Computed values

Formula & Symmetry & System & Method & Remark & Result & observed \\
\hline
InGaO3 & R3c & +3% biaxial strain in the (11-20) plane, other dimensions held & PW91 & - & computed lowest direct band-gap energy E_dir 0.894 eV & unstrained InGaO3 (β-Ga2O3 type, C2/m): band gap 3.3 eV (approximate) \\
K2TaCl6 (potassium hexachlorotantalate(IV)) & Fm-3m, cubic & uniaxial [110] strain of +1% & r2SCAN & - & mean atomic volume 26.8 A^3/atom & unstrained K2TaCl6 (Fm-3m): volume 27.72 Å³/atom (293 K, diffraction) \\
TiSiC2 & P63mc, hexagonal & -2% biaxial strain parallel to (0001) & PBEsol & - & orientationally averaged effective hole mass (harmonic average) 0.394 m_e; strain energy per atom 10.20 meV/atom; average in-plane stress (σ_xx + σ_yy)/2 (tensile > 0) -7.232 GPa & - \\
CuAu-ordered Ga2SbAs & P-4m2, tetragonal & - & PET-OMAD-S+D3(BJ) (machine-learned potential) & without LO-TO splitting & highest Γ-point phonon frequency 249 cm^-1 & - \\